According to rev-vdW-DF2, rhombohedral Mn2SbBr (space group No. 160) (constrained to the Mn2AsBr lattice) has a DOS near E_F (about ±0.2 eV) of 0.556 states/eV per atom, a Fermi velocity averaged over the Fermi surface of 2.371 10⁵ m/s and a largest atomic spin magnetic moment of 2.939 μ_B.

According to r2SCAN+D3(BJ), orthorhombic SiS2 has a V/N of 24.3 Å³/atom. In experiments on it, the volume is 24.96 Å³/atom (diffraction).

According to DFT-PBE, cubic La2C3 (space group No. 220) has a V/N of 17.2 Å³/atom. In the lab, it shows a volume of 17.14 Å³/atom (diffraction).

At the CHGNet 0.3.0+D3(BJ) (machine-learned potential) level, rhombohedral ordered In0.75Ga0.25P (space group No. 160) (-1.6% isotropic strain within the (0001) plane) shows a V/N of 23.4 Å³/atom.

According to DFT-PBE, ZnSiO3 ilmenite has a calculated minimum direct band gap of 3.792 eV.

According to DFT (LDA), orthorhombic CoSnH3 (space group No. 63) (uniaxially strained by +3% along [001]) has a V/N of 9.6 Å³/atom.

At the PET-OMat-S (machine-learned potential) level, rhombohedral ordered In0.6Al0.4As0.6P0.4 (space group No. 160) (remark: without LO-TO splitting) shows a highest Γ-point phonon frequency of 410 cm^-1.

According to DFT-PBE, alpha-quartz SiO2 (space group P3221) has a calculated minimum direct band gap of 5.968 eV. Experimentally, SiO2 (P42/mnm) has an optical gap of 8.75 eV (single crystal, 290 K, optical absorption threshold).

At the DFT-PBE level, cubic KSrTiBiO6 (space group No. 216) shows a V/N of 13.6 Å³/atom.

According to EAM (force field), Pd2Fe3 (space group R-3m) has a bulk modulus B_0 of 155 GPa.

At the PET-OMAD-S (machine-learned potential) level, B1 LiCl ((110) biaxial strain, ε_∥ = +2%, ε_⊥ = 0) (remark: without LO-TO splitting) shows a highest Γ-point phonon frequency of 186 cm^-1. Experimentally, LiCl (Fm-3m) has a highest zone-centre phonon of 201 cm⁻¹ (film, far-infrared transmission).

At the PBE+U level, SnCr2O4 (space group Ama2) shows a V/N of 16.8 Å³/atom.